DFT results

At the r²SCAN+rVV10 level, Ag3ZrNbS5 (P3m1) shows a volume of 20 Å³ per atom. According to r²SCAN, monoclinic BeCN2 (Cc) has a bulk modulus of 178 GPa. At the r²SCAN+U level, monoclinic PtCu7O6 (C2/m) shows a formation energy of -0.7 eV per atom. At the r²SCAN+rVV10 level, orthorhombic Ta2HfO7 (Pnma) shows a magnetic moment of 0.0 μB per atom. According to r²SCAN, orthorhombic Pd4AgNa7Te8 (Pmn21) has a density of 5.32 g/cm³, an energy above competing phases of 33 meV/atom and a cohesive energy of 2.97 eV/atom. According to r²SCAN+DMFT at 600 K with a fixed double counting, paramagnetic, hexagonal Cu3Sr2BaO6 (P6/mmm) (double counting: fixed, kelvin: 600) has a paramagnet's gap by DMFT of 0.0 eV, a paramagnet's largest lasting local moment along one axis by DMFT of 0.17 μB and a largest instantaneous local moment along one axis by DMFT of 0.75 μB. At the r²SCAN level, orthorhombic InCuCo2MnSi (Pmmn) (remark: the magnetic order is undecided) shows a largest atomic moment of 3.23 μB, a magnetisation of 0.75 T, a size of the spin polarisation at Fermi level of 58 % and a lead of parallel spins over the best other order of 0.0 meV per magnetic atom. According to r²SCAN, Cu6WO6F6 (R-3) has a shear modulus of 27 GPa and a Young's modulus of 73 GPa. According to r²SCAN, monoclinic ZnAgBaO3 (Cm) has a formation energy of -1.5 eV per atom. At the r²SCAN+rVV10 level, hexagonal BF3 (P63/m) shows a theoretical band gap of 9.2 eV. At the r²SCAN level, BeMoO3 (P21) shows a shear modulus of 136 GPa and a Young's modulus of 344 GPa. According to r²SCAN, hexagonal Fe6Si2B(10-11) surface (P-62m) has a work function of 4.1 eV. According to r²SCAN, rhombohedral CdK4SbP (R3m) has a bulk modulus of 15 GPa. According to r²SCAN+U, orthorhombic Mn2CoZn2LiO8 (Cmc21) has a largest atomic moment of 2.63 μB, a magnetisation of 0.00 T and a lead of parallel spins over the best other order of -1 meV per magnetic atom. According to the relaxation of a second structure type (r²SCAN), cubic SrNaSb (F-43m) has a theoretical change of the functional's gap to the ZrBeSi-type form of -1.37 eV and a change of volume to the ZrBeSi-type form of -15.6 %. At the r²SCAN level, tetragonal OsCs3O4 (I4/mmm) shows a theoretical band gap of 0.3 eV. At the r²SCAN level, monoclinic Fe2YLiTe4 (P2/m) shows a volume of 26 Å³ per atom. At the r²SCAN level, tetragonal Ga4Ba (I4/mmm) shows a bulk modulus of 54 GPa. At the PBEsol+DMFT at 600 K, paramagnetic level, orthorhombic CoLaO3 (Pnma) (double counting: following, kelvin: 600) shows a gap of the paramagnet by DMFT of 2.0 eV, a paramagnet's largest lasting local moment along one axis by DMFT of 3.60 μB and a largest instantaneous local moment along one axis by DMFT of 3.67 μB. In experiments on CoLaO3 (rhombohedral distorted perovskite, R-3c), the band gap is 0.6 eV. At the r²SCAN level, monoclinic ZnCuO2 (C2/m) shows a density of 6.69 g/cm³, an energy above competing phases of 96 meV/atom and a cohesive energy of 3.87 eV/atom. According to r²SCAN+rVV10, trigonal BiGeS4 (P-3) has a formation energy of -0.3 eV per atom. According to r²SCAN, monoclinic Au5Pd5Mn2 (C2/m) has a theoretical band gap of 0.0 eV. At the r²SCAN level, trigonal Mo3BN5 (P-3) shows a volume of 12 Å³ per atom. At the r²SCAN+U level, SrLaMnFeO6 (R3) shows a theoretical least direct gap of 2.29 eV.